Crystal & Space group & Case & Method & Remark & Result & expt. \\
\hline
C6H8B2O4 & P-1 & +1.2% biaxial strain in the (010) plane & N12-SX & - & electron effective mass m* 1.69 m₀ & - \\
RbCdBiBr$_6$ & P312 & - & WC & doubtful: it relaxed to a cell whose proportions differ from the given one's by over 8% & calculated band gap E$_g$ 3.20 eV & - \\
VFeCoGa & P4$_2$22 & - & r2SCAN meta-GGA & doubtful & calculated band gap E$_g$ 0.00 eV & - \\
YInI & P$\bar{3}$m1 & - & r²SCAN+D3(BJ) & - & E$_{form}$ -1.18 eV/atom & - \\
anti-NiAs-type NbN & - & under uniaxial strain of -1.5% in the [11$\bar{2}$0] direction & r2SCAN meta-GGA & - & lattice parameter a 2.970 Å; c lattice constant 5.595 Å; ρ$_{calc}$ 8.395 g cm⁻³; mean nearest-neighbour distance 2.202 Å; shortest center-to-vertex distance in the Nb coordination polyhedron 2.202 Å; longest center-to-vertex distance in the Nb coordination polyhedron 2.215 Å & unstrained NbN (fcc, Fm-3m): density = 8.4 g/cm³ (298 K); unstrained NbN (δ', anti-NiAs type, P63/mmc): a = 2.968, c = 5.549 Å (298 K) \\
moganite (SiO2) & C2/c & +3% shear strain between [010] and [001] & r2SCAN meta-GGA & - & elastic strain energy 0.488 meV atom⁻¹; σ$_{shear}$ 0.409 GPa & - \\
Sc3AlGaN5 & Imm2 & - & HSE06 hybrid DFT & - & calculated minimum direct band gap 2.266 eV & - \\
PbCdS$_2$ & I$\bar{4}$2d & - & r²SCANh & - & calculated band gap E$_g$ 2.34 eV & - \\
Fe$_2$Pd$_8$Ir & C2/m & - & MACE-MPA-0 (machine-learned potential) & - & average volume per atom 14.8 Å^3/atom & - \\
Ca2Ni2O5 & P4/mmm & +1.2% biaxial strain in the (110) plane & r2SCAN meta-GGA & - & average volume per atom 11.2 Å^3/atom & - \\
ZrIrCuAl & P42/mmc & - & r2SCAN meta-GGA & - & ρ$_{calc}$ 9.960 g cm⁻³; mean nearest-neighbour distance 2.737 Å & - \\
Ba2RuHgO6 & Fm-3m & - & r2SCAN meta-GGA & - & E$_{form}$ -1.75 eV/atom & - \\
Mg$_2$NiAl & P6$_3$/mmc & under uniaxial strain of -0.75% in the [1$\bar{1}$00] direction & PET-OMat-S (machine-learned potential) & - & elastic strain energy 0.296 meV atom⁻¹; uniaxial tensile stress (negative in compression) -0.768 GPa & - \\
AuCu$_2$Hg & I$\bar{4}$m2 & - & HSE06 hybrid DFT & - & average volume per atom 15.7 Å^3/atom & - \\
Hf$_2$W$_7$ & P$\bar{3}$m1 & -1% biaxial strain parallel to (0001) & PET-OMAD-S (machine-learned potential) & - & elastic strain energy 3.518 meV atom⁻¹; average in-plane stress (tensile positive) -3.418 GPa & - \\
VAu & P4/mmm & - & r2SCAN meta-GGA & not the ground state; doubtful & mean density of states in a window of roughly ±0.2 eV centred on E$_F$ 1.217 states/eV per atom; average Fermi velocity 3.564 10⁵ m/s & - \\
ordered WS$_{0.5}$Se$_{1.5}$ & P3m1 & - & DFT-LDA & - & average volume per atom 18.9 Å^3/atom & - \\
ordered CuIn$_{0.5}$Ga$_{0.5}$S$_2$ & I$\bar{4}$2m & - & LMBJ & - & calculated band gap E$_g$ 0.92 eV & - \\
SrPbMgH$_6$ & P3m1 & [0001], [1$\bar{1}$00] shear strain component = +2.4% & TM & - & photon energy at which the absorption coefficient reaches 10 μm⁻¹ 3.006 eV; reflectance (589 nm) 24.84 %; index of refraction at 589 nm 2.987; k (589 nm) 0.000; index of refraction at 193 nm 1.533; k (193 nm) 1.703 & - \\
rock-salt TiC & - & - & MS-B86bl & - & average volume per atom 10.2 Å^3/atom & volume = 10.13 Å³/atom (diffraction) \\
BaPbTi$_2$O$_6$ & Amm2 & - & BLYP & - & average volume per atom 14.0 Å^3/atom & - \\
Pb$_5$CdSe$_3$Te$_3$ & P3m1 & - & PET-MAD-S 1.6 (machine-learned potential) & - & average volume per atom 31.1 Å^3/atom & - \\
Be8HfSc3 & Fmmm & - & r2SCAN meta-GGA & - & average volume per atom 13.6 Å^3/atom & - \\
wolframite-type NiWO$_4$ & - & under uniaxial strain of +4.5% in the [010] direction & HSE06 hybrid DFT & - & longest center-to-vertex distance in the O coordination polyhedron 2.165 Å; mean ε$_{trans}$ -1.323 % & - \\